[DFT-r2SCAN] Pt: volume = 15 Å³/atom; vs lab value: volume = 15.08 Å³/atom (diffraction)
[DFT-PBE] AgLiClBr (P4/mmm), -1.2% (100) biaxial strain: volume = 22 Å³/atom
[PET-MAD-S 1.6 (machine-learned potential)] Ti7CN6 (R-3m), -2.4% uniaxial strain along [1-100]: volume = 10 Å³/atom
[SevenNet-0 (machine-learned potential)] AgLiH₂O₂ (Pma2) (remark: doubtful: it relaxed to a cell whose proportions differ from the given one's by over 8%): volume = 10 Å³/atom